| formula | symmetry | method | result | measured |
|---|---|---|---|---|
| NbMoC(120) | Fdd2 | r2SCAN | work function Φ 4.36 eV | - |
| CaVSiO5 | P21/c | HSE06 | magnetization M 0.00 μB/atom | - |
| Li2Cr4Si4O13 | P-1 | r2SCAN+U | maximum on-site magnetic moment 3.07 μB; saturation magnetisation μ_0M_s 0.00 T; energy by which FM order is favored over the best competing order -22 meV per magnetic atom | - |
| Sc3Mn4Ge4 | Immm | r2SCAN | bulk modulus K 92 GPa | - |
| Zn3Ga2Te6 | C2 | r2SCAN | modulus of rigidity 22.6 GPa; Young modulus 57 GPa | - |
| Fe (iron) | I-43m | r2SCAN | cell volume per atom 12.1 Å³/atom | Fe (Im-3m): volume 11.64 Å³/atom (10 K, diffraction) |
| AgPF6 (silver hexafluorophosphate) | Fm-3m | r2SCAN | bulk modulus K 31 GPa | - |
| orthorhombic vanadium(III) phosphate | Cmcm | r2SCAN | maximum on-site magnetic moment 1.50 μB; saturation magnetisation μ_0M_s 0.00 T; energy by which FM order is favored over the best competing order -32 meV per magnetic atom | ordered moment 0.8 μB (for V, 2 K, neutron powder diffraction) |